First-principles data

Q: What does r2SCAN give for CaMgGa6 (Pmm2, no. 25)?
A: The volume is 19.7 Å³/atom.

Q: What does r²SCAN+U give for BaFeP2O7 (P2_1/c, no. 14)?
A: The volume is 13.8 Å³/atom.

Task: estimate the r2SCAN result for K2TeOF4 (Cmcm).
Answer: volume 17.5 Å³/atom
Experimentally, it has a volume of 17.95 Å³/atom (diffraction).

Task: estimate the r2SCAN result for RbKCdO2 (I4mm, no. 107).
Answer: volume 22.9 Å³/atom

Q: What does r2SCAN give for ordered KHg0.5Zn0.5F3 (Fm-3m, no. 225)?
A: The volume is 15.6 Å³/atom.

Task: estimate the r²SCAN+rVV10 result for Rb3AgSe2 (R-3c).
Answer: volume 38.6 Å³/atom

Task: estimate the r2SCAN result for ZrFe4Ni (F-43m, no. 216).
Answer: volume 13.3 Å³/atom

Task: estimate the r2SCAN result for ZrTi2Se4 (C2/m, no. 12).
Answer: volume 21.3 Å³/atom

Q: What does r2SCAN give for Y5CoGa2 (Pbam, no. 55)?
A: The volume is 24.6 Å³/atom.

Task: estimate the r²SCAN+U result for BiTiWO6 (C2, no. 5).
Answer: volume 13.0 Å³/atom

Task: estimate the r2SCAN result for Zr10CuSn7 (P-31m, no. 162).
Answer: volume 21.7 Å³/atom

Task: estimate the r2SCAN result for SrSc2Pd3 (P4/mmm, no. 123).
Answer: volume 20.2 Å³/atom

Q: What does r²SCAN+rVV10 give for MnSb4S7 (C2/m, no. 12)?
A: The volume is 23.6 Å³/atom.

Q: What does r2SCAN give for ZrTaCo (Fddd)?
A: The volume is 16.6 Å³/atom.

Task: estimate the r2SCAN result for TiCoIrGe (I-4m2, no. 119).
Answer: volume 13.3 Å³/atom

Task: estimate the r2SCAN result for LaGa2Sn2 (Cmcm, no. 63).
Answer: volume 24.3 Å³/atom

Task: estimate the r²SCAN+rVV10 result for C12H14Cl2N4Pd2 (P2_1/c, no. 14).
Answer: volume 10.1 Å³/atom

Task: estimate the r2SCAN result for MgFeP (P4/nmm, no. 129).
Answer: volume 14.8 Å³/atom

Task: estimate the r2SCAN result for Ba2Mg3Cu2 (C2/m, no. 12).
Answer: volume 27.8 Å³/atom

Q: What does r2SCAN give for HgH2P4O12 (P2_1/c, no. 14)?
A: The volume is 12.7 Å³/atom.

Q: What does r²SCAN+rVV10 give for MgRh2Bi4 (R-3m)?
A: The volume is 24.1 Å³/atom.

Task: estimate the r²SCAN+rVV10 result for ordered Cs0.5Rb0.125K0.375I (R-3m, no. 166).
Answer: volume 50.1 Å³/atom

Task: estimate the r2SCAN result for RbBePO4 (Pna2_1, no. 33).
Answer: volume 13.3 Å³/atom

Q: What does r2SCAN give for Sr2ZnPN (P2_1/m, no. 11)?
A: The volume is 21.7 Å³/atom.

Task: estimate the r2SCAN result for Cu(HSO4)2 (P21/c).
Answer: volume 11.5 Å³/atom

Task: estimate the r2SCAN result for Co2HfGe (Cmcm, no. 63).
Answer: volume 14.2 Å³/atom

Q: What does r2SCAN give for Tl3Rh2NpSe6 (C2/m, no. 12)?
A: The volume is 24.8 Å³/atom.

Q: What does r2SCAN give for CaLaRu2Si2 (P4mm, no. 99)?
A: The volume is 20.8 Å³/atom.

Task: estimate the r2SCAN result for ScTaRuRh (F-43m, no. 216).
Answer: volume 16.0 Å³/atom

Task: estimate the r²SCAN+U result for Rb2AgCu2F7 (I4/mmm, no. 139).
Answer: volume 14.9 Å³/atom

Q: What does r2SCAN give for ZrTiSi (I4/mmm, no. 139)?
A: The volume is 17.7 Å³/atom.

Q: What does r²SCAN+rVV10 give for Cs2Sc2HfS6 (C2/m, no. 12)?
A: The volume is 27.0 Å³/atom.